Compound  Space group  System  Functional  V/N [A^3/atom]  measured
InGaN2  Pmc21  -0.75% uniaxial strain along [010]  GFN1-xTB (tight binding)  14.8  -
Y3AlN4  #166  -  WC  12.9  -
Ti2Si3C5  #156  at 4 GPa  DFT (r2SCAN)  11.2  -
La2CoO4  #139  -1% biaxial strain in the (001) plane  SevenNet-l3i5 (machine-learned potential)  13.7  unstrained La2CoO4 (Cmce): volume = 13.50 Å³/atom (diffraction)
Fe3Ge2  #187  -  DFT-LDA  12.6  -
chalcopyrite AGSe  #122  -  DFT (PBEsol)  24.3  volume = 24.42 Å³/atom (diffraction)
L11 CuPt  -  -  PET-OMat-S (machine-learned potential)  13.9  -
face-centered cubic platinum  -  -  DFT-LDA  14.7  volume = 15.09 Å³/atom (diffraction)
LaNiHgSi  #65  -1% biaxial strain in the (001) plane  DFT (PBE)  20.6  -
w-BN  P63mc  +2% biaxial strain in the (11-20) plane  DFT (PBEsol)  6.1  unstrained BN (F-43m): volume = 5.91 Å³/atom (diffraction)
MgNd  #123  -  PET-OMat-S (machine-learned potential)  29.4  MgNd (Pm-3m): volume = 29.23 Å³/atom (diffraction)
Fe3CoPd4Ni4  #25  -0.8% biaxial strain in the (001) plane  DFT (PBEsol)  12.1  -
BiMn2VO7  #8  -  DFT (PBE)  12.6  -
GePbCSn  #25  -  DFT (PBEsol)  23.0  -
Ga2S2Te  I41md  +3.6% biaxial strain in the (001) plane  DFT (PBEsol)  26.4  -
Hf3SiO8  #71  -2.25% biaxial strain in the (100) plane  DFT (PBEsol)  10.8  -